Computed values

Q: What does HSE06 hybrid DFT give for orthorhombic Rb2AgTaS4 (010) (Fddd) (13.5 Å thin film)?
A: The electron affinity is 2.44 eV.

Task: estimate the r2SCAN+D3(BJ) result for a freestanding sheet of monoclinic FeTaTe3 (P2_1/m) (2-layer).
Answer: density of states within about 0.2 eV of the Fermi level 0.375 states/eV per atom and largest spin moment on one atom 2.568 μB

Task: estimate the PET-OMAD-S (machine-learned potential) result for monoclinic Ti2VN3 (010) (P2_1/m) (7.4 Å thin film).
Answer: surface energy 2.76 J/m²

Q: What does TM give for orthorhombic Hf2ZrTiIr8Zn4 (Imm2) (remark: doubtful: it includes the strain energy of another functional's geometry)?
A: The energy of mixing from HfTiIr4Zn2 and HfZrIr4Zn2 in the I-4m2 structure is 3.536 meV/atom.

Task: estimate the PET-OMAD-S+D3(BJ) (machine-learned potential) result for monoclinic MgZn2V2O8 (C2/m).
Answer: volume 10.7 Å³ per atom

Q: What does r2SCAN meta-GGA give for orthorhombic Ba3Pd2Ga2 (Immm)?
A: The lattice constant a is 4.459 Å, the lattice constant b is 5.000 Å, the lattice constant c is 18.99 Å, the density is 5.995 g/cm³, the mean distance to the nearest neighbour is 2.934 Å and the shortest distance between two atoms is 2.560 Å.

Task: estimate the MACE-MPA-0 (machine-learned potential) result for the point defect Fe_Ru in tetragonal RuCuAl3 (I4mm) (site fraction 1/5).
Answer: substitution energy 1.06 eV

Task: estimate the HSE06 hybrid DFT result for the (100) surface of GaAl2PSb2 (Imm2) (8.4 Å film).
Answer: calculated smallest direct gap 1.808 eV

Task: estimate the PBEsol+D3(BJ) result for the neutral point defect Al_i in tetragonal BaAuAl6 (P4/mmm) (supercell size: 32 atoms).
Answer: density of states within about 0.4 eV of the Fermi level 0.285 states/eV per atom

Task: estimate the r2SCAN meta-GGA result for the (110) surface of MnPd4 (I4/m) (4.3 Å film) (remark: not the ground state).
Answer: surface energy 1.87 J/m²

Q: What does HSE06 hybrid DFT give for a neutral N vacancy in Mg2Zr4CN (P-3m1) (32-atom cell, from the pure elements) (remark: doubtful: it includes the strain energy of another functional's geometry)?
A: The formation energy is 4.04 eV.

Q: What does DFT (PBEsol) give for the neutral point defect V_Ba in monoclinic BaSrTiSe4 (P2_1/m) (28-atom supercell, referenced to the pure elements)?
A: The formation energy is 6.50 eV.

Task: estimate the r2SCAN meta-GGA result for the point defect Bi_S (site 2 of 6) in rhombohedral Hg2Zn5S6Te (R3m) (site fraction 1/18).
Answer: substitution energy 1.96 eV

Task: estimate the DFT-LDA result for the point defect Cl_F (site 1 of 3) in monoclinic NiBF5 (C2/c) (site fraction 1/20) (remark: not the ground state).
Answer: calculated gap between filled and empty levels 0.059 eV

Q: What does PET-OMAD-S (machine-learned potential) give for rhombohedral Hf6SnC (R-3)?
A: The lowest optical phonon at the zone centre (negative if imaginary) is 76.53 cm⁻¹.

Task: estimate the DFT (PBEsol) result for hexagonal ordered ZrSb0.5P0.5 (11-20) (P6_3/mmc) (5.7 Å thin film).
Answer: work function 4.11 eV

Q: What does r2SCAN meta-GGA give for Pb substituting for Ga in GaNbO4 (C2/m) (1 in 6)?
A: The lattice constant a is 12.81 Å, the lattice constant b is 3.792 Å, the lattice constant c is 6.767 Å, the mean distance from the doped site to its 6 nearest neighbours is 2.272 Å and the change in volume per atom is 4.754 %.

Q: What does r2SCAN meta-GGA give for orthorhombic K2AgVS4 (010) (Fddd) (9.6 Å thin film)?
A: The electron affinity is 4.32 eV.

Q: What does r2SCAN meta-GGA give for the point defect Cu_Pd (13-fold site) in orthorhombic Pd3B (Pnma) (site fraction 1/24)?
A: The lattice constant a is 5.471 Å, the lattice constant b is 7.592 Å, the lattice constant c is 4.857 Å, the mean distance from the doped site to its 2 nearest neighbours is 2.237 Å and the change in volume per atom is -0.785 %.

Q: What does HSE06+D3 give for monoclinic AsSeBr (P2_1/m)?
A: The volume is 27.2 Å³ per atom.

Q: What does AM05 give for trigonal MgZn2SSe2 (11-20) (P3m1) (4.0 Å thin film)?
A: The electron affinity is 2.79 eV.

Task: estimate the rMS-RPBEl result for tetragonal PdFeOTe (P4/nmm).
Answer: net magnetic moment 0.86 μB per atom

Task: estimate the r2SCAN meta-GGA result for cubic Sr2RuH6 (Fm-3m).
Answer: volume 12.2 Å³ per atom
In the lab, it shows a volume of 12.19 Å³/atom (diffraction).

Q: What does SevenNet-l3i5 (machine-learned potential) give for orthorhombic Cs2ZnCl3F2 (Amm2) (remark: doubtful: the cell and its end members may not have kept one structure)?
A: The energy of mixing from Cs2ZnF5 and Cs2ZnCl5 in the P4/mmm structure is -18.49 meV/atom.

Task: estimate the r2SCAN meta-GGA result for monoclinic PbSi7C2 (Cm).
Answer: density 4.084 g/cm³, mean distance to the nearest neighbour 2.123 Å and mean distance from Pb to its 4 nearest neighbours 2.424 Å

Task: estimate the HSE06 hybrid DFT result for trigonal Al4P2AsSb (11-20) (P3m1) (8.0 Å thin film).
Answer: electron affinity 3.71 eV

Task: estimate the HSE06 hybrid DFT result for Cs2AgPbBr5Cl (I4mm).
Answer: formation energy -1.27 eV per atom

Task: estimate the DFT (PBEsol) result for tetragonal FeCoAl2 (I4_1/amd).
Answer: lattice constant a 5.659 Å and lattice constant c 11.35 Å

Q: What does r2SCAN-L give for the neutral point defect V_P (site 4 of 4) in trigonal ordered Hf0.25Zr0.75P (P3m1) (32-atom supercell, referenced to the pure elements) (remark: doubtful: it includes the strain energy of another functional's geometry)?
A: The formation energy is 4.02 eV.

Task: estimate the HISS+SOC result for the (010) surface of ScIrO4 (P21/c) (7.6 Å film) (remark: doubtful).
Answer: calculated smallest direct gap 1.347 eV

Q: What does HSE03 give for RuFeIr4 (Pmmm)?
A: The density of states within about 0.4 eV of the Fermi level is 0.768 states/eV per atom, the spin polarisation near the Fermi level is -4.86 % and the largest spin moment on one atom is 3.466 μB.

Task: estimate the BEEF-vdW result for the (101) surface of RuNi2Ga3 (P4/mmm) (8.4 Å film).
Answer: density of states within about 0.2 eV of the Fermi level 0.547 states/eV per atom